- Nb2CrMn (Fm-3m): PET-OMat-S (machine-learned potential) (remark: without LO-TO splitting) ω_max(Γ) 255 cm-1
- sodium indium tin fluoride NaInSnF6 (P312): DFT-PBEsol (remark: without LO-TO splitting) ω_max(Γ) 518 cm-1
- vanadium chromium boride VCr3B2 (Fmm2), uniaxially strained by +1.6% along [001], zero transverse strain: DFT-r2SCAN (remark: without LO-TO splitting) ω_max(Γ) 680 cm-1
- bismuth antimonate (I41/a): DFT-HSE06 (remark: without LO-TO splitting) ω_max(Γ) 736 cm-1; vs measured: BiSbO4 (C2/c): highest zone-centre phonon 783 cm⁻¹ (powder, Raman)